We ran HISS on Mn3VRh4 [Im-3m] and found that its magnetization M is 1.9 μB/atom.
We ran HSE on MgTaO3 [Cmcm] (remark: doubtful: it includes the strain energy of another functional's geometry) and found that its formation energy is -2.6 eV per atom.
We ran r²SCAN on ScCoZn [Imma] and found that its DOS within ~0.2 eV of EF is 0.638 states/eV per atom.
When ordered PbS0.5Te0.5 [P4/mmm] is calculated with SevenNet-l3i5 (machine-learned potential), the V/N is 32 Å³/atom.
In experiments on unstrained SrBiO3 (P21/c), the volume is 15.38 Å³/atom (diffraction). When monoclinic SrBiO3 (-1.5% biaxial strain in the (010) plane) is calculated with PET-OMAD-S (machine-learned potential), the V/N is 15 Å³/atom.
We ran MS2 on Hf3NbO8 [P-4m2] (-2.25% biaxial strain in the (001) plane, other dimensions held) and found that its calculated band gap is 0.0 eV.
When Pd5PbP [P4/mmm] is calculated with WC, the DOS within ~0.2 eV of EF is 0.406 states/eV per atom.
We ran SevenNet-l3i5 (machine-learned potential) on LaAu2O4 [I41/a] and found that its bulk modulus B is 128 GPa.
When Sc6WO12 [R-3] (+2.4% biaxial strain in the (0001) plane) is calculated with DSH, the calculated band gap is 5.4 eV.
We ran MACE-MPA-0 (machine-learned potential) on V2Hf2C3 [R3m] and found that its bulk modulus B is 219 GPa.
We ran r²SCAN on C3Si7 [Cm] and found that its DOS within ~0.2 eV of EF is 0.097 states/eV per atom.
When Pd2BiTe [P-6m2] is calculated with rVV10, the formation energy is -0.3 eV per atom.
When MoRu4Co3 [Cmm2] is calculated with GGA-PBEsol, the magnetization M is 0.2 μB/atom.
We ran GGA-PBEsol on Mn2CoIn [F-43m] (+1.2% biaxial strain in the (001) plane) (remark: doubtful) and found that its calculated density is 8.806 g/cm³, its mean nearest-neighbour (NN) spacing is 2.590 Å, its smallest first-neighbour distance of manganese is 2.590 Å, its longest Mn bond length in the first coordination shell is 2.590 Å and its (001) out-of-plane strain is -1.479 %.
When ScInTe2 [P-3m1] is calculated with SG4, the V/N is 29 Å³/atom.
We ran optB88-vdW on IrAlCl6 [C2/m] (remark: doubtful) and found that its conduction-band effective mass is 3.02 m₀.
When quaternary Heusler CrFeCoGe (-1.6% biaxial strain in the (001) plane) is calculated with SCAN+rVV10 (remark: doubtful: the cells may be in different spin or electronic states, so their differences needn't come from the stated change), the DOS within ~0.2 eV of EF is 0.430 states/eV per atom, the average band velocity magnitude at EF is 1.955 10⁵ m/s, the spin polarisation of the electronic states near the Fermi level is 99.78 % and the maximum atom-resolved spin moment is 2.309 μB.
When FeNi5Pd [Imm2] is calculated with EAM (force field), the V/N is 12 Å³/atom.
We ran GGA-PBEsol on Ru4Ir5 [I4/mmm] and found that its formation energy is 0.0 eV per atom.
We ran r²SCAN on Sc3IrZn2 [I4/mmm] (+2% biaxial strain in the (001) plane, other dimensions held) and found that its DOS within ~0.4 eV of EF is 0.548 states/eV per atom, its energy difference ΔE with respect to the unstrained lattice is 10.01 meV atom⁻¹ and its mean in-plane stress σ∥ (positive = tensile) is 4.519 GPa.
When AlS2 [P-1] is calculated with r2SCAN+D3(BJ), the unit cell dimension a is 3.657 Å, the lattice parameter b is 5.161 Å, the unit cell dimension c is 7.337 Å, the calculated density is 2.270 g/cm³ and the mean nearest-neighbour (NN) spacing is 2.197 Å.
We ran GGA-PBEsol on MnV2B4 [Immm] and found that its formation energy is -0.7 eV per atom.
When Hf5Al [P-62m] is calculated with PET-MAD-S 1.6 (machine-learned potential), the c44 is 59.12 GPa, the Poisson's ratio from the Hill-averaged bulk and shear moduli is 0.236, the aggregate compressional wave velocity VP is 3.771 km/s, the aggregate shear-wave velocity VS is 2.217 km/s and the Debye temperature (elastic) is 263.9 K.
We ran LDA on HfSnPt2S8 [P2/m] and found that its DOS within ~0.4 eV of EF is 0.229 states/eV per atom.
We ran GGA-PBEsol on ScRhIn5 [P4/mmm] and found that its frequency of the lowest Γ-point optical mode (negative values denote imaginary frequencies) is 78.17 cm^-1.
We ran r²SCAN on MgZn3Hg2Te6 [C2] (-1.6% biaxial strain in the (001) plane) and found that its hole effective mass (harmonic mean over directions) is 0.225 m₀, its energy difference ΔE with respect to the unstrained lattice is 2.740 meV atom⁻¹ and its mean in-plane stress σ∥ (positive = tensile) is -0.863 GPa.
When CdSnSSe [Pmm2] is calculated with HSE, the DOS within ~0.2 eV of EF is 0.110 states/eV per atom.
When FeMnSe3 [P21/m] is calculated with GGA-PBEsol, the formation energy is -0.4 eV per atom.
We ran HSE on AgGaOS [P21/c] and found that its calculated direct band gap is 1.793 eV and its 50th-percentile optical transition energy is 7.062 eV.
We ran GGA-PBEsol on CaO6I2 [C2/c] (remark: doubtful) and found that its hole effective mass (harmonic mean over directions) is 1.958 m₀.
When YCuSnS3 [P21/m] is calculated with PET-OMAD-S (machine-learned potential), the frequency of the lowest Γ-point optical mode (negative values denote imaginary frequencies) is 40.25 cm^-1.
When InAl4BAs6 [Cm] is calculated with HSE, the calculated band gap is 1.0 eV.